Computed values

ZnP8Te (space group P21/m) | HSE06 | theoretical minimum direct band gap: 0.27 eV
CsGaOCl2 (space group Pbcm) | HSE06 | theoretical minimum direct band gap: 5.51 eV | theoretical energy gap including spin-orbit interaction: 5.51 eV | density: 3.43 g cm⁻³ | energy relative to competing phases: 51 meV atom⁻¹
CdIn6As4Se4 (space group F-43m) | HSE06 | theoretical minimum direct band gap: 0.67 eV
Ta2FeSrBa4O12 (space group C2/m) | r²SCAN+U | theoretical minimum direct band gap: 0.82 eV
Sn4GaInNa2 (space group I-42d) | HSE06 | theoretical minimum direct band gap: 0.88 eV
ZnAgF5 (space group C2/c) | r²SCANh | theoretical minimum direct band gap: 1.84 eV | density: 4.66 g cm⁻³ | energy relative to competing phases: 11 meV atom⁻¹
Cs4TlPb2BiO6 (space group P21) | HSE06 | theoretical minimum direct band gap: 2.40 eV | theoretical energy gap including spin-orbit interaction: 1.92 eV | density: 6.18 g cm⁻³ | energy relative to competing phases: -5 meV atom⁻¹
ZrSe2 (space group R-3m) | HSE06 | theoretical minimum direct band gap: 1.83 eV; vs measured: ZrSe2 (P-3m1): smallest direct gap = 1.61 eV
Sn4SiTe5 (space group R3m) | HSE06 | theoretical minimum direct band gap: 0.41 eV
OF2 (space group Imm2) | HSE06 | theoretical minimum direct band gap: 5.11 eV
AlInAu2Te4 (space group I222) | HSE06 | theoretical minimum direct band gap: 1.60 eV
MgBe3NOF9 (space group P3c1) | HSE06 | theoretical minimum direct band gap: 4.91 eV
NiFeZr2Sb2 (space group I-42d) | r2SCAN | theoretical minimum direct band gap: 1.21 eV
Re2ZnO8 (space group P-3m1) | HSE06 | theoretical minimum direct band gap: 5.51 eV
rocksalt MgS | HSE06 | theoretical minimum direct band gap: 4.82 eV
WVN2 (space group Pbcm) | HSE06 | theoretical minimum direct band gap: 1.23 eV
BeKCl2F (space group Pnma) | HSE06 | theoretical minimum direct band gap: 6.75 eV
AuKO2 (space group Pmmm) | HSE06 | theoretical minimum direct band gap: 3.40 eV
RuScNOF6 (space group Ima2) | HSE06 | theoretical minimum direct band gap: 4.15 eV
Cu4SrRaO8 (space group Cmmm) | HSE06 | theoretical minimum direct band gap: 2.98 eV | density: 5.36 g cm⁻³ | energy relative to competing phases: 14 meV atom⁻¹
Mg6Rb2O7 (space group P42/mnm) | HSE06 | theoretical minimum direct band gap: 3.64 eV | density: 3.21 g cm⁻³ | energy relative to competing phases: 255 meV atom⁻¹
Cd4As2Br3 (space group Pa-3) | HSE06 | theoretical minimum direct band gap: 1.89 eV
CaTeO4 (space group Pbcn) | HSE06 | theoretical minimum direct band gap: 4.35 eV
Al2AsP (space group I-42d) | HSE06+D3 | theoretical minimum direct band gap: 2.09 eV | theoretical energy gap including spin-orbit interaction: 2.03 eV | density: 3.17 g cm⁻³ | energy relative to competing phases: 3 meV atom⁻¹